TASK run on CsErS2 (space group R-3m, rhombohedral) finished: largest spin moment on one atom = 2.761 μB
DFT (r2SCAN) run on CoPt2 (space group I41/amd, tetragonal), (001) face, 5.7 Å slab finished: mean distance to the nearest neighbour = 2.703 Å, distance between the film's outermost nuclei = 3.879 Å, shortest distance between two atoms = 2.700 Å
DFT (r2SCAN) run on delafossite ScCuO2 (space group R-3m, rhombohedral), (11-20) face, 6.4 Å slab finished: calculated smallest direct gap = 2.613 eV; vs expt.: bulk ScCuO2 (3-layer polytype, R-3m): optical gap = 3.88 eV (powder, UV-vis absorption spectra)
hybrid DFT (HSE06) run on Ru3RhAl4 (space group P4/mmm, tetragonal), Al-site Cd (next to 4 Rh and 4 Ru), site fraction 1/16 finished: density of states within about 0.4 eV of the Fermi level = 0.482 states/eV per atom
DFT (PBEsol) run on La6Ge2AsTe3 (space group P-1, triclinic), neutral vacant La site (next to 2 As, 1 Ge and 3 Te), 36-atom host supercell, chemical potentials taken from the elemental phases finished: formation energy = 4.33 eV
HSEsol run on ThZn4 (space group I4/mmm), (100) surface, 4.2 Å film (remark: doubtful) finished: density of states within about 0.2 eV of the Fermi level = 0.593 states/eV per atom
PET-MAD-S 1.6 (machine-learned potential) run on MgHfSb (space group P4/nmm) finished: formation energy = -0.50 eV per atom
r2SCAN+SOC run on Pt5Ge (space group C2/m) finished: density of states within about 0.4 eV of the Fermi level = 0.700 states/eV per atom